Calculated properties

Hf2ZrS4Se2 (space group P3m1, No. 156) by MACE-MPA-0+D3(BJ) (machine-learned potential) => Voigt–Reuss–Hill shear modulus 24.16 GPa, E_VRH 60.28 GPa, C11 137.7 GPa, C12 25.63 GPa, C13 9.74 GPa, C33 45.99 GPa
MoAl5 (space group P-62m, No. 189) by GGA-PBEsol => B0 120 GPa
ScAgGa (space group P-6m2, No. 187) by GGA-PBEsol => average DOS within approximately ±0.2 eV of the Fermi level 0.726 states/eV per atom, average vF 4.320 10⁵ m/s, Voigt–Reuss–Hill shear modulus 51.26 GPa, E_VRH 130.6 GPa, C11 199.0 GPa, C12 77.47 GPa
nitrogen (space group P63/mmc, No. 194), uniaxial [11-20] strain of +4.5%, laterally clamped by r²SCAN+D3(BJ) (remark: without LO-TO splitting) => highest-frequency Γ mode without LO–TO splitting 2498 cm-1 [experiment: unstrained N2 (Pa-3): highest zone-centre phonon = 2328 cm⁻¹ (Raman)]
Cs2K2AgAuSb2 (space group P-1, No. 2) by LDA (remark: doubtful: it includes the strain energy of another functional's geometry) => enthalpy of formation -0.45 eV per atom
NbSnS2Se2 (space group P-6m2, No. 187), under 2 GPa pressure by LDA+SOC => average DOS within approximately ±0.2 eV of the Fermi level 0.549 states/eV per atom
Ga5SbAs4 (space group I-4) by LDA => hole eff. mass (directional harmonic avg.) 0.052 m0, Voigt–Reuss–Hill shear modulus 43.10 GPa, E_VRH 107.1 GPa, C11 118.5 GPa, C12 40.23 GPa
ZrTiCo2Cu2In2 (space group P-4m2, No. 115), -0.8% biaxial strain parallel to (110) by PET-MAD-S 1.6 (machine-learned potential) => average volume per atom 14.9 Å³ per atom
HfIrCu (space group Cmcm) by r²SCAN+rVV10 => average volume per atom 15.9 Å³ per atom
Sc4NO3 (space group Pm-3m, No. 221) by WC => average DOS within approximately ±0.2 eV of the Fermi level 0.323 states/eV per atom
Sn2SiS2Se4 (space group P3m1), at 1 GPa by HSE06+D3 (remark: without LO-TO splitting) => highest-frequency Γ mode without LO–TO splitting 471 cm-1
In5NSb4 (space group I-4, No. 82) by SevenNet-0 (machine-learned potential) => C44 15.13 GPa, Poisson's ratio νH in the Hill approximation 0.369, speed of sound (longitudinal, polycrystalline) 3.309 km/s, polycrystalline shear wave velocity 1.508 km/s, Debye temperature from elastic constants 160.2 K
Ti2Cr (space group Cmcm) by LAK (remark: doubtful: it includes the strain energy of another functional's geometry) => enthalpy of formation 0.30 eV per atom
BaCa2As2 (space group P-3m1, No. 164) by GGA-PBEsol => lowest optical-branch frequency at the BZ center (negative for an imaginary mode) 76.25 cm-1, mean electronic dielectric constant ε∞ 7.576, long-wavelength refractive index n∞ averaged over polarisation directions 2.752
dehydroxylated pyrophyllite (Al2Si4O11) (space group P-1) by SCAN+rVV10 => average volume per atom 12.7 Å³ per atom [experiment: volume = 13.02 Å³/atom (diffraction)]
zinc germanium phosphide (space group P-4m2, No. 115), +3% biaxial strain parallel to (001) by r²SCAN => a 3.920 Å, unit-cell parameter c 5.336 Å, density ρ 4.050 g cm⁻³, average nearest-neighbor distance 2.363 Å, shortest P–neighbor distance in the first coordination shell 2.355 Å, longest center-to-vertex distance in the P coordination polyhedron 2.387 Å [experiment: unstrained ZnGeP2 (I-42d): density = 4.12 g/cm³ (single crystal)]